* ordered GaP0.4As0.6 [I-4m2, tetragonal]: DFT (LDA) volume per atom 21.0 Å^3/atom
* zinc-blende cadmium(II) telluride [F-43m, cubic], +1% biaxial strain parallel to (111): LC-ωPBE calculated minimum direct energy gap 5.917 eV [experiment: unstrained CdTe (F-43m): band gap = 1.44 eV]
* InBN2 [P-4m2, tetragonal], at 3 GPa: PET-MAD-S 1.6+D3(BJ) (machine-learned potential) volume per atom 9.7 Å^3/atom
* GaAlNAs [R3m, rhombohedral]: DFT (r2SCAN) mean density of states in a window of roughly ±0.2 eV centred on E_F 0.100 states/eV per atom, directionally averaged bare plasma frequency 1.843 eV, intraband plasma frequency ω_p (E ∥ ab) 1.958 eV, intraband plasma frequency ω_p (E ∥ c) 1.587 eV, ⟨ρλ⟩ (orientational average) 68.56 10⁻¹⁶ Ω m², product of resistivity and electron mean free path in the ab plane 57.50 10⁻¹⁶ Ω m²
* SrMg2Ti2O7 [Imm2], at 8 GPa: DFT (PBEsol) volume per atom 10.5 Å^3/atom
* ordered MgS0.5Se0.5 [R-3m, rhombohedral], biaxially strained by -3% in the (0001) plane, cell otherwise fixed: GLLB-SC calculated energy gap 4.01 eV
* NbPd2 [C2/m, monoclinic]: DFT (PBEsol) volume per atom 15.3 Å^3/atom
* SrPdO3 [C2/m, monoclinic]: DFT (PBEsol) static dielectric constant 17.2
* ordered W0.75Mo0.25N [P3m1, trigonal]: PET-OMat-S (machine-learned potential) modulus of rigidity (Hill average) 77.64 GPa, VRH Young's modulus 213.7 GPa, elastic modulus C11 367.0 GPa, elastic modulus C12 230.3 GPa, elastic modulus C13 197.7 GPa, elastic modulus C33 677.1 GPa
* LaAgO [P4/nmm, tetragonal]: SevenNet-0 (machine-learned potential) modulus of rigidity (Hill average) 9.97 GPa, VRH Young's modulus 28.26 GPa, elastic modulus C11 93.71 GPa, elastic modulus C12 45.63 GPa, elastic modulus C13 45.25 GPa, elastic modulus C33 62.65 GPa
* SrY3Zn2 [P4/mmm, tetragonal]: DFT (r2SCAN) calculated density 4.646 g cm⁻³, nearest-neighbor distance averaged over all atoms 3.169 Å, cell parameter a 3.617 Å, c-axis length 13.25 Å, d_avg (Y site to first-shell neighbours) 3.215 Å
* ZrTiAg [P4/mmm, tetragonal]: DFT (r2SCAN) calculated density 7.132 g cm⁻³, nearest-neighbor distance averaged over all atoms 2.928 Å, cell parameter a 3.121 Å, c-axis length 11.80 Å, d_avg (Ag site to first-shell neighbours) 2.991 Å
* LiSrCuF6 [P312, trigonal]: HISS volume per atom 13.1 Å^3/atom
* CsRb2BiF6 [R3, rhombohedral]: hybrid DFT (HSE06) calculated density 4.400 g cm⁻³, nearest-neighbor distance averaged over all atoms 2.450 Å, cell parameter a 6.884 Å, c-axis length 17.29 Å, avg. NN distance at the Bi site (6 neighbors) 2.270 Å
* Ag2ZnSiS4 [Pc, monoclinic]: DFT (r2SCAN) formation energy from the elements -0.63 eV/atom
* B2 NiMn: r2SCAN-L mean density of states in a window of roughly ±0.2 eV centred on E_F 0.717 states/eV per atom, Fermi velocity averaged over the Fermi surface 3.312 10⁵ m/s, spin polarisation in the vicinity of the Fermi level -56.54 %, max. atomic spin moment m_s 3.697 μ_B
* HgCdSSe [P63mc, hexagonal]: DFT (PBEsol) volume per atom 26.7 Å^3/atom
* Mg2Au2Ga [C2/m]: r2SCAN+rVV10 mean density of states in a window of roughly ±0.4 eV centred on E_F 0.264 states/eV per atom
* TiNi2Al3 [P4/mmm], on the lattice of CoNi2Al3: WC mean density of states in a window of roughly ±0.2 eV centred on E_F 0.458 states/eV per atom
* Sr4Sb3AsH4 [Cm, monoclinic]: hybrid DFT (HSE06) formation energy from the elements -0.67 eV/atom
* delafossite PdCoO2 [R-3m], -0.8% biaxial strain in the (10-10) plane: PET-OMat-S (machine-learned potential) frequency of the lowest Γ-point optical mode (negative values denote imaginary frequencies) 155.8 cm^-1
* TaAu2Cu [P4mm, tetragonal]: DFT (LDA) calculated energy gap 0.00 eV
* Lu2AgP2O [C2/m]: MACE-MPA-0 (machine-learned potential) (remark: without LO-TO splitting) maximum zone-center phonon frequency (no LO-TO splitting) 460 cm^-1
* AgCuIn2 [I4/mmm]: r2SCAN-L volume per atom 19.3 Å^3/atom
* HfCuGeSi [P4/nmm, tetragonal]: MS-B86bl volume per atom 15.5 Å^3/atom
* ordered Ga0.5Al0.5N [R-3m, rhombohedral], uniaxial [0001] strain of +1.5%: DFT (r2SCAN) volume per atom 8.9 Å^3/atom
* Rh2Ni2Mg3In [Fmmm, orthorhombic]: DFT (PBEsol) mean density of states in a window of roughly ±0.4 eV centred on E_F 0.313 states/eV per atom, modulus of rigidity (Hill average) 68.45 GPa, VRH Young's modulus 174.2 GPa, highest Γ-point phonon frequency of the simulation cell 344.1 cm^-1, ΔH_mix relative to RhNiMg2 (P4/mmm) and RhNiIn2 (P4/mmm) -66.26 meV atom⁻¹, Poisson's ratio (Voigt–Reuss–Hill average) 0.272
* Fr2AgAsCl6 [Fm-3m, cubic]: PET-MAD-S 1.6+D3(BJ) (machine-learned potential) volume per atom 27.8 Å^3/atom
* CsAgPbF6 [P312, trigonal]: DFT (r2SCAN) frequency of the lowest Γ-point optical mode (negative values denote imaginary frequencies) 25.95 cm^-1, average high-frequency dielectric constant 2.163, n_avg (long-wavelength limit, mean over directions) 1.471
* Pt7Sn [Fm-3m, cubic]: hybrid DFT (HSE06) volume per atom 15.7 Å^3/atom
* ZrPtGa [P63/mmc, hexagonal]: DFT (r2SCAN) frequency of the lowest Γ-point optical mode (negative values denote imaginary frequencies) 41.34 cm^-1
* SiO2 (silicon dioxide) [P6322, hexagonal], sheared by +1.12% between the [11-20] and [1-100] axes: DFT (r2SCAN) calculated minimum direct energy gap 6.224 eV [experiment: unstrained SiO2 (P42/mnm): optical gap = 8.75 eV (single crystal, 290 K, optical absorption threshold)]